Computed values

rhombohedral HgB2TiO6 (R-3, rhombohedral), (0001)-plane biaxial strain: +0.75% | GGA-PBEsol | lattice constant a: 4.880 Å | lattice constant c: 15.19 Å | density: 5.821 g/cm³ | mean distance to the nearest neighbour: 1.542 Å | shortest distance from B to its first shell of neighbours: 1.382 Å | longest distance from B to its first shell of neighbours: 1.382 Å
brookite TiO2 (Pbca), +1.5% biaxial strain in the (100) plane | GGA-PBE | lattice constant a: 5.096 Å | lattice constant b: 9.398 Å | lattice constant c: 5.587 Å | density: 3.965 g/cm³ | mean distance to the nearest neighbour: 1.882 Å | shortest distance from Ti to its first shell of neighbours: 1.862 Å; vs lab value: TiO2 (Pbca): a = 5.145, b = 9.184, c = 5.447 Å (diffraction, on the paper's own axes); unstrained TiO2 (brookite, Pbca): density = 4.1 g/cm³ (mineral specific gravity)